First-principles data

## Sr2Cu3O5 (Cmmm)
r2SCAN+U results
density: 5.61 g/cm³
energy above competing phases: 10 meV/atom

## Bi3OS3 (P63/m)
r2SCAN+rVV10 results
volume: 25.6 Å³ per atom

## Cd2GeO4 (R-3, No. 148)
HSE06 hybrid DFT results
volume: 16.4 Å³ per atom
experimental value: Cd2GeO4 (Pnma): volume = 13.54 Å³/atom (diffraction)

## Cu2SiSe3 (Cc, No. 9)
an optimally tuned hybrid (PBE-based, with a spin-orbit correction) results
computed excess of the least direct gap over the band gap, by the optimally tuned hybrid: 0.00 eV

## In4AsP3 (P-43m)
r2SCAN+rVV10 results
formation energy: -0.35 eV per atom

## CdTe (F-43m, No. 216), temperature: 300, grain: 20
Boltzmann equation in PET-MAD, on a structure that the potential relaxed and DFT didn't results
share of the lattice thermal conductivity that is tunnelling between modes at 300 K by the Boltzmann equation in a learned potential: 2.13 %
share of the heat-carrying phonons' scattering that is by four-phonon collisions at 300 K by the Boltzmann equation in a learned potential: 37.3 %
free path beyond which half of the heat is carried at 300 K by the Boltzmann equation in a learned potential: 179.8 nm
lattice thermal conductivity along a at 300 K by the Boltzmann equation in a learned potential: 5.56 W/(m K)
lattice thermal conductivity along b at 300 K by the Boltzmann equation in a learned potential: 5.56 W/(m K)
lattice thermal conductivity along c at 300 K by the Boltzmann equation in a learned potential: 5.56 W/(m K)
experimental value: thermal conductivity = 7.5 W/(m K) (300 K), thermal conductivity = 5.85 W/(m K) (sphalerite, 300 K)

## Sn5Te6 (R-3m, No. 166)
the Boltzmann equation for a metal (r2SCAN, scaled by Ziman's formula, with PBEsol's spin-orbit correction) results
phonon-limited resistivity at 77 K by Ziman's formula in r2SCAN, with any correction for spin-orbit coupling: 25.37 μΩ cm

## Mn2Pd4AlSn (R-3m), (01-12) surface
r2SCAN meta-GGA results
surface energy: 1.44 J/m²